* trigonal SbNO in P3₂, No. 145: DD-RSH-CAM calculated minimum vertical band gap 3.134 eV
* triclinic CaBr₃ in P1̄, No. 2, at the lattice parameters of SrBr₃: DFT-r2SCAN calculated minimum vertical band gap 2.126 eV
* trigonal Sc₂InAl₃N₆ in P3̄m1, No. 164: SCAN0 calculated minimum vertical band gap 4.280 eV
* monoclinic PbPtO₄ in P2/m, No. 10, at the lattice parameters of SnPtO₄: DFT-HSE06 calculated minimum vertical band gap 2.217 eV
* CuGePS in R3m, +3.38% shear strain between [1-100] and [11-20]: DFT-HSE06 (remark: doubtful) calculated minimum vertical band gap 0.576 eV
* tetragonal Hf₂PtNiGe₂ in P4̄m2, No. 115: N12-SX calculated minimum vertical band gap 0.982 eV
* orthorhombic CdPb₃Te₄ in Pmm2, No. 25: DFT-r2SCAN calculated minimum vertical band gap 0.996 eV
* trigonal AlBNP in P3m1, No. 156, under 10 GPa: DFT-r2SCAN calculated minimum vertical band gap 1.895 eV
* trigonal KLiPdCl₆ in P312, No. 149, -1.6% isotropic strain within the (112̄0) plane: DFT-r2SCAN calculated minimum vertical band gap 1.765 eV
* Au2SbAsS4 in P1, -3% biaxial strain in the (010) plane, other dimensions held: DFT-HSE06 calculated minimum vertical band gap 2.160 eV
* monoclinic AlGaSb₂O₈ in P2, No. 3: DD-r²SCANH calculated minimum vertical band gap 4.939 eV
* rhombohedral Mg₂Zn₃STe₄ in R3m, No. 160: DFT-HSE06 calculated minimum vertical band gap 1.608 eV, hole effective mass mh* harmonically averaged over directions 0.332 m₀
* rhombohedral Zn₅S₂SeTe₂ in R3m, No. 160: DFT-HSE06 calculated minimum vertical band gap 1.292 eV
* tetragonal Ba₂GaO₃Cl in P4/nmm, No. 129, at the lattice parameters of Ba₂ScO₃Cl: DFT-HSE06 calculated minimum vertical band gap 3.206 eV
* rhombohedral TeSe₂ in R3̄m, No. 166: TM calculated minimum vertical band gap 0.182 eV
* orthorhombic Mg₂SnO₄ (magnesium orthostannate) in Imma, No. 74: evGW0@r²SCAN calculated minimum vertical band gap 4.306 eV
* tetragonal CsIn₄Cl₅ in I4/m, No. 87: LAK calculated minimum vertical band gap 2.535 eV
* trigonal InGa₄AlSb₆ in P3m1, No. 156, uniaxial [112̄0] strain of -1.5%: DFT-HSE06 calculated minimum vertical band gap 0.446 eV, E_strain 1.825 meV atom⁻¹, uniaxial stress (+ tensile, − compressive) -1.307 GPa
* monoclinic Ba₂In₂O₅ (barium indium oxide) in C2/m, No. 12: Hartree-Fock calculated minimum vertical band gap 11.36 eV; vs experiment: Ba2In2O5 (Ima2): optical gap = 2.94 eV (at an unstated temperature, by diffuse reflectance spectroscopy, on a polycrystal)
* monoclinic ScGaAl₂N₄ in P2/m, No. 10: TM calculated minimum vertical band gap 1.870 eV
* hexagonal Cs₂Zn₂AsSb in P6̄m2, No. 187: PBE0 calculated minimum vertical band gap 1.018 eV
* rhombohedral InGaAl₃As₅ in R3m, No. 160: DFT-HSE06 calculated minimum vertical band gap 1.320 eV
* monoclinic BaZrAsPO₈ in Cm, No. 8, ε_biax = -2.4% in the (001) plane, all other strains zero: DFT-HSE06 calculated minimum vertical band gap 6.082 eV
* In3Ga3SSe5 in Cm, +1.5% biaxial strain in the (001) plane: HSE06+D3(BJ) calculated minimum vertical band gap 1.482 eV, E_strain 2.375 meV atom⁻¹, mean biaxial stress (tension positive) 0.955 GPa
* CdTe (cadmium(II) telluride), uniaxial [110] strain of +4.5%: RS-DDH calculated minimum vertical band gap 1.322 eV; vs experiment: unstrained CdTe (cubic, F-43m): band gap = 1.45 eV
* monoclinic SrZnAl₂O₅ in C2, No. 5: evGW@r²SCAN calculated minimum vertical band gap 6.080 eV
* tetragonal Mg₂AgInSe₄ in I4̄2m, No. 121, under 1 GPa: DFT-PBEsol calculated minimum vertical band gap 1.138 eV
* zinc-blende magnesium selenide, +3% isotropic strain within the (110) plane: WC calculated minimum vertical band gap 2.132 eV; vs experiment: unstrained MgSe (zinc blende, F-43m): band gap = 4.05 eV (300 K)
* alpha-molybdenum(IV) telluride, +2% [112̄0] uniaxial strain, lateral dimensions fixed: rev-vdW-DF2 calculated minimum vertical band gap 0.932 eV; vs experiment: MoTe2 (P63/mmc): smallest direct gap = 1.06 eV (roughly, as the A exciton's energy, at an unstated temperature, by spectroscopic ellipsometry, on exfoliated multilayer flakes)
* CdI2-type tin(IV) selenide, +2% [0001] uniaxial strain, lateral dimensions fixed: HSE06+D3(BJ) calculated minimum vertical band gap 1.869 eV; vs experiment: unstrained SnSe2 (CdI2 type, P-3m1): smallest direct gap = 1.62 eV (single crystal, 300 K, forbidden direct transitions, optical absorption edge)
* Rb2TaSBr5 in I4mm: DFT-r2SCAN calculated minimum vertical band gap 2.046 eV
* monoclinic Ag₂PbBr₄ in C2/m, No. 12, +1.5% isotropic strain within the (010) plane: RS-DDH calculated minimum vertical band gap 4.253 eV